Computed values

[MACE-MPA-0 (machine-learned potential)] LiBaLaHf3O9 in P3m1: average volume per atom = 14.3 A^3/atom
[revPBE] phosphorus, nanosheet: calculated direct band gap = 1.014 eV
[r2SCAN] trigonal TiZrHfN3 in P-3m1, P-3m1 ordering, 33% unlike pairs (remark: doubtful: it includes the strain energy of another functional's geometry): relative energy E_rel (reference: P3m1 ordering) = 0.007 meV atom⁻¹
[PBEsol] orthorhombic Ti2N2O in Cmc21: a = 10.03 Å, lattice parameter b = 5.981 Å, unit-cell parameter c = 5.427 Å, theoretical density = 2.853 g/cc, average nearest-neighbor distance ⟨d_NN⟩ = 1.843 Å
[PBEsol+SOC] trigonal Zn4S3Se in P3m1: calculated band gap = 1.45 eV
[PBE] scheelite-type HfSiO4 in I41/a: formation energy from the elements = -3.09 eV per atom [observed: HfSiO4 (I41/amd): formation enthalpy -2050 kJ/mol (powder, 298 K, drop solution calorimetry)]
[PBEsol+D3(BJ)] rhombohedral GaBP2 in R3m: minimum optical phonon frequency ω_min at the Γ point (imaginary modes negative) = 114.5 cm⁻¹
[PET-MAD-S 1.6 (machine-learned potential)] orthorhombic Cu5Ir5YNa in Cmm2: average volume per atom = 15.6 A^3/atom
[PW91] CuS in P42/mmc, +1.5% uniaxial strain along [110]: mean density of states in a window of roughly ±0.2 eV centred on E_F = 0.390 states/eV per atom, average v_F = 6.229 10⁵ m/s
[GW (G0W0@PBE)] trigonal Sc2CS in P3m1: calculated direct band gap = 2.075 eV
[MACE-MPA-0 (machine-learned potential)] monoclinic Cu2Pt in C2/m: average volume per atom = 13.4 A^3/atom
[rev-vdW-DF2] SnZrS4, nanosheet, uniaxially strained in-plane by +1.6%, normal to a shortest lattice vector: electron affinity χ = 6.59 eV
[PBEsol] tetragonal NbTiBa2O6 in P4/mmm, pressure: 10 GPa: volume strain ε_V = -4.817 %
[PET-MAD-S 1.6 (machine-learned potential)] beta-tin nitride in P63/m: minimum optical phonon frequency ω_min at the Γ point (imaginary modes negative) = 41.86 cm⁻¹
[optB88-vdW] monoclinic Au4N3H3 in C2, same cell size and shape as Au4N3F3: calculated band gap = 0.00 eV
[PW91] rhombohedral TiBaPCl in R3m, same cell size and shape as BaHfPCl (remark: doubtful): mean density of states in a window of roughly ±0.2 eV centred on E_F = 0.609 states/eV per atom